Within r²SCAN, MnNaO4Sm [I4mm, tetragonal] is found to have a density of 6.02 g cm⁻³ and an energy relative to competing phases of 10 meV atom⁻¹.
grumiplucite (Bi2HgS4) was studied in r2SCAN+D4, where its volume per atom equals 26 Å3/atom. In experiments on it, the volume is 25.32 Å³/atom (diffraction).
W2Ga5 [P4/mbm] was studied in r2SCAN+rVV10, where its largest principal value of the plasma frequency tensor equals 3.83 eV and its largest minus smallest principal plasma frequency equals 0.80 eV.
KNaV2O6 [R-3] was studied in r²SCAN (remark: without LO-TO splitting), where its highest optical phonon frequency at Γ equals 868 cm⁻¹.
Within r²SCAN, PdSbZr [P63mc, hexagonal] is found to have an E_form of -0.8 eV per atom.
Within HSE06, Cu2KS4Ta [P2, monoclinic] is found to have a theoretical VBM–CBM gap of 3.0 eV.
Pt2CuB [R3m] was studied in r²SCAN, where its E_form equals -0.1 eV per atom.
Within r²SCAN, BeClHS [Cc, monoclinic] is found to have a net magnetic moment μ of 0.0 μB per atom.
Within optB86b-vdW, orthorhombic stannous fluoride is found to have a density of 5.01 g cm⁻³ and an energy relative to competing phases of -39 meV atom⁻¹. Experiment gives SnF2 (C2/c) a density of 4.85 g/cm³ (293 K).
Within r²SCAN, As2BaCu2 [I4/mmm, tetragonal] (wavelength: 633, thickness: 10) is found to have a minimum plasma energy over polarizations of 3.35 eV, a median-to-maximum ratio of the plasma frequencies along the three principal axes of 1, a reflectance at 633 nm of 42 %, a Q_LSP (−ε′/ε″) at 633 nm of 0.02, a lightness in CIE L*a*b* colour space of 71 and a red–green coordinate a* of -4.
Within r²SCAN, potassium arsenite (KAsO2) [Pbcm, orthorhombic] is found to have an electron density-of-states effective mass of 3.63 m0, an electron effective mass in the lightest direction of 1.70 m0, a maximum directional electron effective mass of 3.81 m0, an interband spacing to the next-higher band at the electron band edge of 0.49 eV, a density of states effective mass of holes m_dh of 10.74 m0 and a minimum eigenvalue of the hole effective-mass tensor of 6.60 m0.
Br3Cl3Li4Na2 [P3m1, trigonal] was studied in r²SCAN, where its E_form equals -1.9 eV per atom.
Li4RhRuSi3 [P3m1, trigonal] was studied in r²SCAN, where its density equals 4.38 g cm⁻³, its energy relative to competing phases equals 144 meV atom⁻¹, its E_coh per atom equals 3.95 eV per atom and its total DOS at the Fermi energy equals 0.21 per eV per atom.
Within r²SCAN, Au2BrF [Cmm2, orthorhombic] is found to have an electronic dielectric constant of 6.26.
Within r²SCAN, BaGe3Pd [I4mm, tetragonal] is found to have a solar-weighted absorptance of a planar surface of 42 %, a Q_LSP (−ε′/ε″) at 633 nm of 0.00, a reflectance at 633 nm of 49 %, a T_vis (daylight, 10 nm thick film) of 27 %, a difference in reflectivity between polarization directions at a wavelength of 633 nm of 13 points and an imaginary part of the interband dielectric function averaged over 800–2500 nm of 27.5.
Within r2SCAN, from the optical spectrum, MgZrPt2 [Fm-3m] is found to have a Drude plasma frequency of 6.60 eV.
CaCuSb2 [P4/nmm, tetragonal] was studied in r2SCAN+rVV10, where its net magnetic moment μ equals 0.0 μB per atom.
Within r²SCAN, Al2Ba2CsH11 [I4/mmm, tetragonal] is found to have an E_form of -0.5 eV per atom.
Within r2SCAN+D4, alpha-ZrNI [Pmmn] is found to have a net magnetic moment μ of 0.0 μB per atom.
PPd5Sn [P4/mmm, tetragonal] was studied in r²SCAN, where its density equals 10.37 g cm⁻³, its E_coh per atom equals 4.43 eV per atom and its total DOS at the Fermi energy equals 0.444 per eV per atom.
S4SnSr3 [Fmm2, orthorhombic] was studied in r²SCAN, where its volume per atom equals 27 Å3/atom.
Hg3SnF6 [R-3] was studied in rev-vdW-DF2, where its density equals 7.59 g cm⁻³.
ilmenite-type calcium stannate was studied in HSE06, where its theoretical VBM–CBM gap equals 4.8 eV. In experiments on CaSnO3 (R-3), the band gap is 4.4 eV (powder, optical absorption).
Within PBEsol, harmonic, BiKO6Sr3 [R-3c, rhombohedral] (element: Sr) is found to have a PBEsol rms displacement of Sr along one axis at 298 K of 0.092 Å.